With MACE-MPA-0 (machine-learned potential), we obtain for MoP (I41md) an atomic volume of 13.8 Å³/atom. As measured, MoP (P-6m2) has a volume of 14.35 Å³/atom (diffraction). Calculations on GaAlN2 (#156) ((0001) in-plane biaxial strain of -1%) with SCAN yield a calculated minimum direct energy gap of 3.014 eV. Calculations on cubic KTaO3 with PBEsol+U yield a calculated bandgap of 2.09 eV. In the lab, it shows a band gap of 3.6 eV (powder, diffuse reflectance absorption spectroscopy). With PET-OMat-S (machine-learned potential), we obtain for W2CoSi (#216) an atomic volume of 14.0 Å³/atom.